rhombohedral BiFeO3 (R3c), -2.25% biaxial strain in the (0001) plane; SCAN; net moment: 0.00 μB/atom; vs experiment: BiFeO3 (perovskite): saturation moment per atom 0.01 μB (in a saturating field, 5 K, weak ferromagnetism of canted antiferromagnet, epitaxial film, SQUID magnetometry)
LuTbFe4 (F-43m); DFT (PBEsol); density: 10.62 g/cm³; mean distance to the nearest neighbour: 2.631 Å; lattice constant a: 7.038 Å; mean distance from the Tb site to its 16 nearest neighbours: 2.950 Å
TiMoSeTe3 (P3m1); vdW-DF-cx; density of states within about 0.2 eV of the Fermi level: 0.342 states/eV per atom
Ge3Si3N8 (Pm), +1.5% biaxial strain in the (001) plane; DFT (PBEsol); hole mass (harmonic mean over directions): 1.178 m_e; energy relative to the unstrained cell: 6.114 meV/atom; mean in-plane stress, positive in tension: 5.763 GPa
N1 Ti1, constrained to the ZrN lattice; DFT (PBEsol); density of states within about 0.2 eV of the Fermi level: 0.604 states/eV per atom; mean Fermi velocity: 5.348 10⁵ m/s; shear modulus (Hill average): 80.89 GPa; Young's modulus (Hill average): 183.4 GPa; elastic constant C11: 139.2 GPa; elastic constant C12: 55.57 GPa; vs experiment: unstrained N1 Ti1 (cubic, Fm-3m): shear modulus 192 GPa, Young's modulus 370 GPa
As2 Eu1 Ni2 (I4/mmm, #139), (001) biaxial strain, ε = +1.6%; DFT (PBE) (remark: doubtful); density of states within about 0.2 eV of the Fermi level: 0.967 states/eV per atom; spin polarisation near the Fermi level: 50.05 %
NbWTe4, sheet, +2% biaxial strain in its plane; r2SCAN meta-GGA; lowest optical phonon at the zone centre (negative if imaginary): 70.97 cm⁻¹
Nb1 Ru2 Ti1 (Pmma, #51), (001) biaxial strain, ε = +1%; DFT (PBE); longest distance from Ru to its first shell of neighbours: 3.110 Å; strain normal to the (001) plane: -1.010 %
Hf1 Mo2 Re1 S8 (P3m1, #156), -4.5% [0001] uniaxial strain, lateral dimensions fixed; PBE+D3(BJ); net moment: 0.04 μB/atom
Bi2 Ge2 Se1 Te4 (Cm, #8), (001) biaxial strain, ε = +2%; HSE06@PBE (remark: doubtful: the k-points may have missed a band edge, or a crossing of bands); calculated band gap: 0.49 eV
AlGa (P4/mmm); MACE-MPA-0 (machine-learned potential); lowest optical phonon at the zone centre (negative if imaginary): 127.3 cm⁻¹
Au1 Cu1 Sn8 (C222, #21), +2% [100] uniaxial strain, lateral dimensions fixed; MACE-MPA-0 (machine-learned potential); energy relative to the unstrained cell: 2.085 meV/atom; uniaxial stress, positive in tension: 1.284 GPa
Al1 Ga1 O3 (R3m, #160), uniaxial [1-100] strain of -3%; GW (G0W0@PBEsol); calculated band gap: 4.00 eV; vs experiment: Al1 Ga1 O3 (alloy, R-3c): band gap 6.45 eV (film, XPS energy-loss onset)
In1 P2 Tl1 (R3m, #160), (11-20) biaxial strain, ε = -2%; DFT (PBE); energy relative to the unstrained cell: 7.399 meV/atom; mean in-plane stress, positive in tension: -2.199 GPa
hexagonal close-packed Re; MACE-MPA-0 (machine-learned potential); volume: 15.2 Å³/atom; vs experiment: volume 14.71 Å³/atom (diffraction)
In2PAs (P-4m2); revTPSS (remark: without LO-TO splitting); top optical phonon: 291 cm-1
Co3 Ni2 Pd5 (P3m1, #156); EAM (force field); volume: 13.2 Å³/atom
wurtzite GaP (P63mc, #186), uniaxial [0001] strain of -0.8%; MACE-MPA-0 (machine-learned potential); volume: 20.9 Å³/atom; vs experiment: unstrained GaP (F-43m): volume 20.24 Å³/atom (diffraction)
Cl2 Sr1 (I41/amd, #141); PBE+D3(BJ); volume: 37.0 Å³/atom; vs experiment: Cl2 Sr1 (Fm-3m): volume 28.30 Å³/atom (diffraction)
Cd1 O8 W2 Zn1 (P2, #3), uniaxial [100] strain of +1.2%; DFT (PBE); mean electron mass: 1.63 m_e
Ca2 Cd1 O4 Zn1 (Pmm2, #25); MACE-MPA-0 (machine-learned potential); energy of formation: -2.17 eV/atom
Ge1 O4 Si1 (I41md, #109), uniaxial [001] strain of +1.5%; DFT (PBEsol); calculated band gap: 2.84 eV
rock-salt ZrN; MACE-MPA-0 (machine-learned potential); bulk modulus: 250 GPa; vs experiment: bulk modulus 249 GPa (cubic rocksalt)
fluorite-type PtGa2 (Fm-3m), +1.6% biaxial strain in the (001) plane, other dimensions held; vdW-DF-cx; density of states within about 0.2 eV of the Fermi level: 0.445 states/eV per atom; mean Fermi velocity: 9.391 10⁵ m/s; energy relative to the unstrained cell: 7.319 meV/atom; mean in-plane stress, positive in tension: 3.919 GPa
Al1 Co3 (Pmmn, #59); DFT-LDA; density of states within about 0.2 eV of the Fermi level: 1.323 states/eV per atom; spin polarisation near the Fermi level: -55.73 %; largest spin moment on one atom: 1.175 μB
Al1 Br1 P1 Rb1 (Cc, #9); DFT (PBEsol); volume: 31.2 Å³/atom
Ge4 S1 Sn1 Te4 (R3m, #160); revTPSS (remark: doubtful: it includes the strain energy of another functional's geometry); energy of formation: -0.17 eV/atom
Hf1 O6 Pb2 Sn1 (P4/mmm, #123), at 5 gigapascals; HSE06 hybrid DFT; calculated band gap: 3.63 eV
N1 Na1 O3 (R32, #155), applied [1-100]–[0001] shear of +6.75%; DFT (PBE); lowest optical phonon at the zone centre (negative if imaginary): 44.29 cm⁻¹; mean electronic relative permittivity: 2.200; long-wavelength refractive index (mean over directions): 1.483; vs experiment: unstrained N1 Na1 O3 (nitratine, R-3c): refractive index 1.5 (at 589 nm, mean refractive index)
Fe2Pt2Ni (I4mm), on the lattice of Fe2Co2Ni; vdW-DF-cx; net moment: 0.93 μB/atom
ReMoO6 (P4/nmm); rSCAN (remark: doubtful: it includes the strain energy of another functional's geometry); energy of formation: -1.89 eV/atom
Al1 Cu1 O8 W2 (P2, #3); DFT-LDA; calculated smallest direct gap: 0.872 eV